DFT results

r2SCAN+rVV10 run on 2H-niobium diselenide in P63/mmc, no. 194 finished: highest phonon frequency ω_max = 302 1/cm, average phonon frequency = 177 1/cm, Debye temperature from the mean phonon frequency = 339 K, widest gap in the phonon density of states = 0 1/cm, phonon zero-point energy EZP = 32.9 meV per atom, specific heat at constant volume at 298 K = 0.279 J g⁻¹ K⁻¹; vs experimental value: Debye temperature 224 K (layered hexagonal, single crystal, calorimetric, specific heat)
r2SCAN+rVV10 run on Bi2OSe2 in P4/nmm, no. 129 finished: highest phonon frequency ω_max = 480 1/cm, maximum ωLO(Γ) = 480 1/cm, average phonon frequency = 146 1/cm, Debye temperature from the mean phonon frequency = 280 K, widest gap in the phonon density of states = 12 1/cm, phonon zero-point energy EZP = 27.1 meV per atom
r2SCAN run on face-centered cubic palladium finished: highest phonon frequency ω_max = 221 1/cm, average phonon frequency = 140 1/cm, Debye temperature from the mean phonon frequency = 268 K, widest gap in the phonon density of states = 0 1/cm, phonon zero-point energy EZP = 26.0 meV per atom, specific heat at constant volume at 298 K = 0.225 J g⁻¹ K⁻¹; vs experimental value: Debye temperature 275 K
r2SCAN run on ScCrN2 in R-3m, no. 166 finished: highest phonon frequency ω_max = 698 1/cm, average phonon frequency = 411 1/cm, Debye temperature from the mean phonon frequency = 788 K, widest gap in the phonon density of states = 7 1/cm, phonon zero-point energy EZP = 76.4 meV per atom, specific heat at constant volume at 298 K = 0.574 J g⁻¹ K⁻¹